Calculations on KAgO2 (Pmmm) with CAM-B3LYP yield a theoretical minimum direct band gap of 5.998 eV.
With HSE06, we obtain for Pb2Hg2ZnTe5 (I-4m2) a theoretical minimum direct band gap of 1.248 eV.
Calculations on Cd3SnTe3S (Cm) with HSE06 yield a theoretical minimum direct band gap of 1.425 eV.
With HSE06, we obtain for zinc selenogallate (Fd-3m) (uniaxially strained by -4.5% along [110]) a theoretical minimum direct band gap of 1.295 eV, an elastic strain energy of 13.09 meV atom⁻¹ and a uniaxial stress (+ tensile, − compressive) of -4.280 GPa. As measured, unstrained ZnGa2Se4 (defective stannite, I-42m) has a band gap of 2.32 eV (single crystal, 298 K, optical absorption).
With PBEsol0, we obtain for In2Ga2B4AsP7 (P1) (P1-type order, 17% pairs of dissimilar atoms) (remark: doubtful: a label or description may not fit the structure that was computed) a theoretical minimum direct band gap of 1.609 eV.
Calculations on Ga4TeSe3 (Cm) with r²SCAN+D3(BJ) yield a theoretical minimum direct band gap of 1.147 eV.
Calculations on C14H14I2N2OZn (P-1) with HSE06+D3 yield a theoretical minimum direct band gap of 2.902 eV.
Calculations on TaNbO5 (Immm) with HSE06 yield a theoretical minimum direct band gap of 3.437 eV.
With mBEEF, we obtain for ordered In0.125Al0.875As0.875Sb0.125 (Cm) a theoretical minimum direct band gap of 1.740 eV.
Calculations on ordered Ba0.25Sr0.75O2 (Fmmm) with LDA yield a theoretical minimum direct band gap of 1.970 eV.
Calculations on SrCaGeO4 (Cmcm) with HSE06 yield a theoretical minimum direct band gap of 4.719 eV.
Calculations on hafnium orthosilicate (Pmmm) with GGA-PBEsol yield a theoretical minimum direct band gap of 1.890 eV.
Calculations on CsSnSbBr6 (P312) with HSE06 yield a theoretical minimum direct band gap of 3.291 eV.
With DSH, we obtain for ZnTe (P-3m1) a theoretical minimum direct band gap of 1.983 eV. Measurements on ZnTe (F-43m) find a band gap of 2.3 eV (300 K).
Calculations on Be2HgZn2Se5 (R3m) with HSE06 yield a theoretical minimum direct band gap of 1.548 eV.
Calculations on GaB3NPAs2 (Cm) with LDA yield a theoretical minimum direct band gap of 0.411 eV.
Calculations on C4H5N3O2 (P1) (uniaxially strained by -1.5% along [100]) with DSH yield a theoretical minimum direct band gap of 5.150 eV.
With DSH, we obtain for CH3N3O2Se (P-1) a theoretical minimum direct band gap of 7.274 eV.
Calculations on In3Al4As4P3 (R3m) with GGA-PBEsol yield a theoretical minimum direct band gap of 0.653 eV.
With GGA-PBEsol, we obtain for brownmillerite-type Sr2In2O5 (+1.6% (100) biaxial strain) a theoretical minimum direct band gap of 0.998 eV.
Calculations on a free-standing 2D crystal of aluminium monoselenide (-2% in-plane biaxial strain) with HSE06@PBE yield a theoretical minimum direct band gap of 3.475 eV.
Calculations on C8H4N2Se2 (P2_1/c) (P = 1.5 GPa) with HSE06+D3 yield a theoretical minimum direct band gap of 3.593 eV.
Calculations on AgAlSnS4 (C2) with r²SCAN yield a theoretical minimum direct band gap of 1.290 eV.
Calculations on CsHgNO3Cl2 (P63/mmc) with HSE12s yield a theoretical minimum direct band gap of 5.287 eV. In the lab, it shows a band gap of 3.1 eV.
With evGW0@r²SCAN, we obtain for LaSc3As4Se4 (Pm) (+2.25% (010) biaxial strain) a theoretical minimum direct band gap of 1.080 eV.
Calculations on ytterbium diiodide (Pnnm) (strained +1.8% in shear between [001] and [100]) with r²SCAN (remark: doubtful: two programs disagree under PBEsol; 4f levels left out) yield a theoretical minimum direct band gap of 4.078 eV.
Calculations on NiPbH6 (R-3m) with SCAN yield a theoretical minimum direct band gap of 2.730 eV.
With SCAN0, we obtain for Hf3PtS6Se2 (P3m1) a theoretical minimum direct band gap of 2.881 eV.
Calculations on Ga3Al3Sb2PAs3 (Cm) (uniaxially strained by +1.5% along [100]) with evGW0@PBEsol yield a theoretical minimum direct band gap of 1.671 eV.
With evGW@r²SCAN, we obtain for C2H12F6N6Ti (C2/m) a theoretical minimum direct band gap of 8.789 eV.
With GGA-PBEsol, we obtain for ordered Ga0.5Al0.5P0.5As0.5 (P3m1) (+1.5% (0001) biaxial strain) a theoretical minimum direct band gap of 0.890 eV.
With HSE06+D3, we obtain for AuS2Cl (C2221) (on the lattice of AuS2Br) a theoretical minimum direct band gap of 1.965 eV.